First-principles data

hafnium nickel arsenide (HfNi₄As₂), (001) thin film, about 8 Å thick (on the ordered crystal's own axes), with Co for the outermost Ni | r²SCAN+rVV10 | DOS within ~0.2 eV of E_F: 0.830 states/eV per atom | spin polarization P close to the Fermi level: -64.06 % | maximum site-projected spin moment: 1.732 μB
chalcopyrite InCuSe₂ | GGA-PBE | E_f: -0.45 eV per atom [experiment: formation enthalpy -200 kJ/mol]
TaNbP2 (Pc), (010) surface, 9.4 Å film | r²SCAN | work function φ: 3.95 eV
Mg₄RbKAs₂S₂ (C222) | GGA-PBE | volumetric mass density: 2.369 g/cm3 | ⟨d_NN⟩: 2.597 Å | lattice parameter a: 6.514 Å | lattice parameter b: 14.40 Å | lattice parameter c: 6.514 Å | average distance d_avg from Rb to the 4 nearest atoms: 3.257 Å
Ta2O5 (Pmmn) | SevenNet-l3i5 (machine-learned potential) | V/N: 14.2 Å3/atom [experiment: Ta2O5 (Pmmm): volume 12.73 Å³/atom (diffraction)]
niobium selenide (Nb₅Se₄) (I4/m), neutral Nb interstitial (Nbᵢ), 27-atom cell | GFN1-xTB (tight binding) | DOS within ~0.4 eV of E_F: 1.624 states/eV per atom
BiSbSeTe₂ (P2/m) | r²SCAN | average electron effective mass: 0.10 m₀
Ga2TeSe (P3m1), sheet, 2 layers | DFT-LDA | electron affinity: 4.07 eV
Fe-Pd-Pt-Ni compound Fe₂PdPtNi₄ (Pmm2) | GGA-PBEsol | lattice parameter a: 3.610 Å | lattice parameter b: 3.644 Å | lattice parameter c: 7.224 Å | volumetric mass density: 11.32 g/cm3 | ⟨d_NN⟩: 2.502 Å | average distance d_avg from Pd to the 12 nearest atoms: 2.595 Å
scandium indium aluminum nitride (Sc₂In₂AlN₅) (Imm2), (010) face, 4.6 Å film | GGA-PBE | surface energy: 0.84 J m-2
Y4P2Se3 (P-43m) | PET-MAD-S 1.6 (machine-learned potential) | compression modulus: 48 GPa
Bi₄S₃Te₃ (C2/m), 2D sheet, 1 layer | PBE+D3(BJ) | electron affinity: 4.97 eV
Co-Ni-Al compound CoNiAl₂ (P2₁), (001) face, 4.6 Å film | GGA-PBEsol | surface energy: 2.13 J m-2
Au-Ag-Sn compound AuAgSn₂ (P3̄m1), (101̄0) face, 14.9 Å film | GGA-PBE | work function φ: 4.20 eV
Al2TeSe, P substituting for Se in a sheet, 1 in 9 | MACE-MPA-0+D3(BJ) (machine-learned potential) | energy of substitution: 1.08 eV
SnGeSi₄O₁₂ (C2) | optB88-vdW | average electron effective mass: 0.62 m₀
1T-TiSe2 (P-3m1), sheet, 1 layer | optB88-vdW | work function φ: 5.48 eV
w-BN (P63mc), (11-20) surface, 7.6 Å film | PET-OMAD-S (machine-learned potential) | surface energy: 2.48 J m-2
Ag4BrCl3 (Pm-3m) | GGA-PBEsol | V/N: 21.0 Å3/atom
MgSiO₃ (C2/m), neutral F interstitial (Fᵢ), 30-atom cell | HSE (remark: doubtful: the run may have ended in a false, metastable or unconverged electronic or spin state) | theoretical largest spacing between adjacent energy levels near the Fermi level: 3.713 eV | theoretical ε(lowest unoccupied) − ε(highest occupied): 0.000 eV | total spin moment per cell: 0.000 μB | maximum site-projected spin moment: 0.000 μB [experiment: undoped MgSiO3 (enstatite, Pbca): band gap 8.8 eV (300 K, normal-incidence specular reflectance)]
rutile-type IrO₂(001) surface, 4.7 Å film | PET-OMat-S (machine-learned potential) | surface energy: 2.46 J m-2
titanium oxide (TiO₂) (Pnma), (010) face, 7.5 Å film | GGA-PBE | E_vac − E_VBM: 7.71 eV [experiment: TiO2 (phase not stated): ionisation energy 7.3 eV]
NiSb₂O₄ (P4₂/mbc), neutral O interstitial (Oᵢ), 28-atom cell | GGA-PBE (remark: not the ground state) | total spin moment per cell: 8 μB | maximum site-projected spin moment: 1.553 μB
SnSiGe2 (P3m1), As substituting for Ge (next to 4 Si), 1 in 16 | DFT-LDA (remark: doubtful: the moment doesn't fit the electron count, so bands are partly filled on this k-mesh) | total spin moment per cell: 0.646 μB | maximum site-projected spin moment: 0.098 μB